Within DFT (PBE), rhombohedral ordered Sc0.5In0.5N [R-3m, No. 166] (uniaxial [0001] strain of -0.75%) is found to have a lattice constant a of 3.288 Å, a lattice constant c of 15.63 Å, a density of 6.393 g/cm³, a mean distance to the nearest neighbour of 2.282 Å, a shortest distance from Sc to its first shell of neighbours of 2.262 Å and a longest distance from Sc to its first shell of neighbours of 2.262 Å.

trigonal As5 Cs3 O9 [P31m, No. 157] was studied in DFT (PBE), where its lattice constant a equals 8.719 Å, its lattice constant c equals 6.231 Å, its density equals 3.713 g/cm³ and its mean distance to the nearest neighbour equals 1.997 Å. Experiment gives As5 Cs3 O9 (P31m) a = 8.455, c = 6.026 Å (diffraction).

Within DFT (PBE), rhombohedral ordered Sn0.25Si0.25Ge0.5 [R3m, No. 160] ((0001) biaxial strain, ε = +2%) is found to have a lattice constant a of 4.256 Å, a lattice constant c of 20.37 Å, a density of 4.553 g/cm³, a mean distance to the nearest neighbour of 2.509 Å, a shortest distance from Ge to its first shell of neighbours of 2.418 Å and a longest distance from Ge to its first shell of neighbours of 2.692 Å.

orthorhombic O5 Ti1 W1 [Pmc21, No. 26] was studied in DFT (PBE), where its lattice constant a equals 3.493 Å, its lattice constant b equals 5.573 Å, its lattice constant c equals 11.92 Å, its density equals 4.460 g/cm³ and its mean distance to the nearest neighbour equals 1.818 Å.

orthorhombic ordered Hf0.5Ti0.5NbSi4 [Imm2, No. 44] was studied in DFT (PBEsol), where its lattice constant a equals 3.569 Å, its lattice constant b equals 7.191 Å, its lattice constant c equals 13.88 Å, its density equals 5.936 g/cm³ and its mean distance to the nearest neighbour equals 2.514 Å.

monoclinic Co3 Cu4 Ni1 [C2, No. 5] ((100) biaxial strain, ε = -0.5%) was studied in DFT (PBEsol), where its lattice constant a equals 4.985 Å, its lattice constant b equals 9.846 Å, its lattice constant c equals 4.287 Å, its density equals 9.437 g/cm³, its mean distance to the nearest neighbour equals 2.443 Å and its shortest distance from Ni to its first shell of neighbours equals 2.427 Å.

Within DFT (PBEsol), orthorhombic Mo6 W1 [Fmmm, No. 69] ((010) biaxial strain, ε = -3%) is found to have a lattice constant a of 3.038 Å, a lattice constant b of 4.552 Å, a lattice constant c of 30.13 Å, a density of 12.11 g/cm³, a mean distance to the nearest neighbour of 2.631 Å and a shortest distance from W to its first shell of neighbours of 2.647 Å.

monoclinic ordered Sn0.25Ge0.5Si0.25O2 [C2/m, No. 12] ((001) biaxial strain, ε = -3%) was studied in DFT-LDA, where its lattice constant a equals 8.438 Å, its lattice constant b equals 5.649 Å, its lattice constant c equals 4.583 Å, its density equals 6.387 g/cm³, its mean distance to the nearest neighbour equals 1.809 Å and its shortest distance from Sn to its first shell of neighbours equals 1.992 Å.

Within DFT (PBEsol), monoclinic Ni1 Pd2 Pt1 Si4 [Pm, No. 6] (uniaxial [100] strain of +2%) is found to have a lattice constant a of 5.557 Å, a lattice constant b of 3.440 Å, a lattice constant c of 5.884 Å, a density of 8.547 g/cm³, a mean distance to the nearest neighbour of 2.376 Å and a shortest distance from Pd to its first shell of neighbours of 2.416 Å.

Within DFT (PBEsol), InAlSb2 [Cm] is found to have a lattice constant a of 22.14 Å, a lattice constant b of 4.089 Å, a lattice constant c of 7.075 Å, a density of 6.321 g/cm³, a mean distance to the nearest neighbour of 2.880 Å and a β of the conventional cell of 108.4 °.

trigonal C9 Si3 Sn4 [P3m1, No. 156] was studied in rVV10, where its lattice constant a equals 2.991 Å, its lattice constant c equals 27.55 Å, its density equals 5.191 g/cm³, its mean distance to the nearest neighbour equals 1.882 Å, its shortest distance from C to its first shell of neighbours equals 1.548 Å and its longest distance from C to its first shell of neighbours equals 2.219 Å.

Within PBE+U, rhombohedral As3 Mn1 O13 Pb4 [R3m, No. 160] is found to have a lattice constant a of 7.264 Å and a lattice constant c of 17.79 Å.

orthorhombic Cu2 Mn1 Se4 Sn1 [Fmm2, No. 42] was studied in DFT (PBE), where its lattice constant a equals 8.206 Å, its lattice constant b equals 8.211 Å, its lattice constant c equals 11.51 Å, its density equals 5.279 g/cm³ and its mean distance to the nearest neighbour equals 2.474 Å. As measured, Cu2 Mn1 Se4 Sn1 (tetragonal, I-42m) has a density of 5.42 g/cm³ (X-ray density).

Within DFT (PBEsol), galena (PbS) [Fm-3m, No. 225] is found to have a lattice constant a of 5.905 Å, a density of 7.720 g/cm³, a mean distance to the nearest neighbour of 2.952 Å, a shortest distance from S to its first shell of neighbours of 2.952 Å and a longest distance from S to its first shell of neighbours of 2.952 Å. As measured, it has a = 5.92 Å (NaCl type, 298 K) and a density of 7.5 g/cm³ (300 K).

Within DFT (PBE), monoclinic ordered ScIn0.5Ga0.5O3 [Cm, No. 8] (uniaxial [010] strain of +0.75%) is found to have a lattice constant a of 11.47 Å, a lattice constant b of 3.241 Å, a lattice constant c of 7.099 Å, a density of 4.864 g/cm³, a mean distance to the nearest neighbour of 1.993 Å and a shortest distance from In to its first shell of neighbours of 2.045 Å.

monoclinic Hf4 Sn1 Zn1 [C2/m, No. 12] ((001) biaxial strain, ε = -1.5%) was studied in DFT (PBEsol), where its lattice constant a equals 10.47 Å, its lattice constant b equals 3.591 Å, its lattice constant c equals 6.698 Å, its density equals 12.45 g/cm³, its mean distance to the nearest neighbour equals 2.896 Å and its shortest distance from Sn to its first shell of neighbours equals 2.985 Å.